LuNi₂Si₂ (space group I4/mmm), +2% strain along [100], no Poisson relaxation by PBEsol (remark: without LO-TO splitting) => highest phonon wavenumber at q = 0 (without LO–TO splitting) 424 cm⁻¹
CaCdSi (space group P6₃/mmc) by vdW-DF3-opt2 (remark: without LO-TO splitting) => highest phonon wavenumber at q = 0 (without LO–TO splitting) 289 cm⁻¹
AuGaSe₂ (space group P4₂/m) by PET-OMat-S (machine-learned potential) (remark: without LO-TO splitting) => highest phonon wavenumber at q = 0 (without LO–TO splitting) 270 cm⁻¹
Y₃As₂Bi (space group P3̄m1), -1.6% (0001) biaxial strain by r2SCAN (remark: without LO-TO splitting) => highest phonon wavenumber at q = 0 (without LO–TO splitting) 207 cm⁻¹
ordered Ga₀.₅In₀.₅As₀.₂₅Sb₀.₇₅ (space group R3m) by r2SCAN (remark: without LO-TO splitting) => highest phonon wavenumber at q = 0 (without LO–TO splitting) 217 cm⁻¹
Nb₃Mo₅ (space group Amm2) by PET-OMat-S (machine-learned potential) (remark: without LO-TO splitting) => highest phonon wavenumber at q = 0 (without LO–TO splitting) 255 cm⁻¹
LuYO₃ (space group P2₁/m) by r2SCAN (remark: without LO-TO splitting) => highest phonon wavenumber at q = 0 (without LO–TO splitting) 640 cm⁻¹
Ta₂InC (space group R3m) by PBEsol (remark: without LO-TO splitting) => highest phonon wavenumber at q = 0 (without LO–TO splitting) 672 cm⁻¹
ordered SrZn₀.₅Cd₁.₅AlSi (space group C2) by PET-OMat-S (machine-learned potential) (remark: without LO-TO splitting) => highest phonon wavenumber at q = 0 (without LO–TO splitting) 370 cm⁻¹
CdSn2As2 (space group R-3m) by r2SCAN+rVV10 (remark: without LO-TO splitting) => highest phonon wavenumber at q = 0 (without LO–TO splitting) 187 cm⁻¹
In₅GaP₅As (space group P3m1), -1% (112̄0) biaxial strain by r2SCAN (remark: without LO-TO splitting) => highest phonon wavenumber at q = 0 (without LO–TO splitting) 368 cm⁻¹
inverse perovskite La₃InO, +2.25% strain along [110], no Poisson relaxation by SevenNet-l3i5 (machine-learned potential) (remark: without LO-TO splitting) => highest phonon wavenumber at q = 0 (without LO–TO splitting) 259 cm⁻¹
Ti2GaP (space group R-3m) by PBEsol (remark: without LO-TO splitting) => highest phonon wavenumber at q = 0 (without LO–TO splitting) 441 cm⁻¹
cubic GaN, +2.4% (110) biaxial strain by PBEsol+D3(BJ) (remark: without LO-TO splitting) => highest phonon wavenumber at q = 0 (without LO–TO splitting) 531 cm⁻¹; vs observed: unstrained GaN (F-43m): highest zone-centre phonon 552 cm⁻¹
ordered Sc₀.₅In₀.₅WN₃ (space group Pm) by HSEsol (remark: without LO-TO splitting) => highest phonon wavenumber at q = 0 (without LO–TO splitting) 1015 cm⁻¹
BiSbOS₂ (space group Ima2), lattice fixed to that of YBiOS₂ by PBEsol (remark: without LO-TO splitting) => highest phonon wavenumber at q = 0 (without LO–TO splitting) 441 cm⁻¹
ordered SnMoS₀.₅Se₃.₅ (space group P3m1), lattice fixed to that of Ti₂Mo₂SSe₇ by rVV10 (remark: without LO-TO splitting) => highest phonon wavenumber at q = 0 (without LO–TO splitting) 390 cm⁻¹
Hf₂SnN MAX phase (space group P6₃/mmc) by HSE06 (remark: without LO-TO splitting) => highest phonon wavenumber at q = 0 (without LO–TO splitting) 535 cm⁻¹
ordered Hf₀.₅Zr₀.₅Cu (space group P4mm) by HSE06 (remark: without LO-TO splitting) => highest phonon wavenumber at q = 0 (without LO–TO splitting) 206 cm⁻¹
MgMoTeO6 (space group P312), on the lattice of MgMnTeO6 by HSE06 (remark: without LO-TO splitting) => highest phonon wavenumber at q = 0 (without LO–TO splitting) 793 cm⁻¹
ordered Al₀.₂₅Sc₀.₂₅In₀.₅N (space group Cmmm) by MACE-MPA-0 (machine-learned potential) (remark: without LO-TO splitting) => highest phonon wavenumber at q = 0 (without LO–TO splitting) 595 cm⁻¹
CdZn₂SeTe₂ (space group P2), +1.2% [010] uniaxial strain by r2SCAN (remark: without LO-TO splitting) => highest phonon wavenumber at q = 0 (without LO–TO splitting) 196 cm⁻¹
BaSrHgP₂ (space group Cmc2₁) by r2SCAN (remark: without LO-TO splitting) => highest phonon wavenumber at q = 0 (without LO–TO splitting) 252 cm⁻¹
Li₂MgSiSe₃S (space group P1) by r2SCAN (remark: without LO-TO splitting) => highest phonon wavenumber at q = 0 (without LO–TO splitting) 485 cm⁻¹
TiAsH (space group F4̄3m) by r2SCAN (remark: without LO-TO splitting) => highest phonon wavenumber at q = 0 (without LO–TO splitting) 322 cm⁻¹
Nb₂MoCo (space group P4/mmm), +3.6% strain along [001], no Poisson relaxation by PBEsol (remark: without LO-TO splitting) => highest phonon wavenumber at q = 0 (without LO–TO splitting) 231 cm⁻¹
ordered Cd₀.₂Hg₀.₆Zn₀.₂S (space group R3m) by r2SCAN (remark: without LO-TO splitting) => highest phonon wavenumber at q = 0 (without LO–TO splitting) 322 cm⁻¹
Ga2SbP (space group I-42d) by r2SCAN (remark: without LO-TO splitting) => highest phonon wavenumber at q = 0 (without LO–TO splitting) 355 cm⁻¹
ordered GaP₀.₇₅As₀.₂₅ (space group P4̄3m) by PBEsol (remark: without LO-TO splitting) => highest phonon wavenumber at q = 0 (without LO–TO splitting) 350 cm⁻¹
Fe₂CoIr₆ (space group P3̄1m), +1.5% (0001) biaxial strain by PET-OMat-S (machine-learned potential) (remark: without LO-TO splitting) => highest phonon wavenumber at q = 0 (without LO–TO splitting) 277 cm⁻¹
ordered RbGaSe₀.₅Te₁.₅ (space group C2) by r2SCAN (remark: without LO-TO splitting) => highest phonon wavenumber at q = 0 (without LO–TO splitting) 232 cm⁻¹
InAlO3 (space group R-3) by PBEsol (remark: without LO-TO splitting) => highest phonon wavenumber at q = 0 (without LO–TO splitting) 667 cm⁻¹